Computed values

Rh3Cu2In (space group P4/mmm)
functional: r2SCAN
volume: 14.0 Å³/atom

trigonal Au2 Co1 In2 (space group P3m1)
functional: r2SCAN
volume: 19.2 Å³/atom

Mg6SeTe5 (space group R3)
functional: HSE06
volume: 32.4 Å³/atom

CuAuCdGeS3Te (space group P1)
functional: MACE-MPA-0 (machine-learned potential)
volume: 24.0 Å³/atom

Mg2Zn5S5Te2 (space group R3m)
functional: HSE06
volume: 23.2 Å³/atom

SrAs2O6 (space group C2/m)
functional: PET-MAD-S 1.6 (machine-learned potential)
volume: 12.9 Å³/atom

triclinic Al1 Cd1 Lu1 Se3 Te1 (space group P1)
functional: r2SCAN
volume: 30.6 Å³/atom

orthorhombic Al1 Ca2 Ge1 (space group Cmcm)
functional: r2SCAN
volume: 23.7 Å³/atom

cubic In1 Li2 Mg1 (space group Fm-3m)
functional: LAK
volume: 19.3 Å³/atom

cubic Ir1 Sc1 Sn1 (space group F-43m)
functional: r2SCAN
volume: 21.2 Å³/atom

trigonal C1 Ge4 Sn3 (space group P3m1), uniaxial strain ∥ [0001]: +2%
functional: GFN1-xTB (tight binding)
volume: 23.6 Å³/atom

monoclinic S1 Sb2 Te2 (space group C2/m)
functional: rVV10
volume: 31.0 Å³/atom

trigonal Ge1 Pb2 S1 Se5 (space group P3m1)
functional: LDA
volume: 22.8 Å³/atom

γ-CsPbI3 (space group Pnma), -2.4% uniaxial strain along [100]
functional: r2SCAN
volume: 46.2 Å³/atom
measured: unstrained CsPbI3 (Pnma): volume = 44.51 Å³/atom (295 K, diffraction)

ZrRhP (space group F-43m)
functional: MS0
volume: 17.6 Å³/atom

BaSrCdMoO6 (space group F-43m)
functional: vdW-DF-C09
volume: 14.1 Å³/atom

trigonal Al1 As2 In5 P4 (space group P3m1)
functional: r²SCAN+D3(BJ)
volume: 25.3 Å³/atom

tetragonal Ag2 Ca1 Ga1 Ge1 (space group I4mm)
functional: HSE06
volume: 20.8 Å³/atom

body-centered cubic SF₆
functional: rVV10
remark: doubtful: two programs disagree under rVV10
volume: 13.9 Å³/atom
measured: SF6 (C2/m): volume = 12.64 Å³/atom (diffraction)

cubic Cu1 Hf1 Ir1 Sc1 (space group F-43m)
functional: rSCAN
volume: 16.9 Å³/atom

orthorhombic Ag1 Ni5 (space group Cmmm)
functional: PBEsol
volume: 11.4 Å³/atom

orthorhombic Cu6 S4 Se4 Sn1 W1 (space group Imm2)
functional: r²SCAN50
volume: 21.5 Å³/atom

monoclinic Ca1 Pb1 S4 Sr2 (space group P2/m)
functional: mBEEF
volume: 26.8 Å³/atom

cubic Hf1 In1 Ir2 (space group Fm-3m)
functional: r2SCAN
volume: 17.0 Å³/atom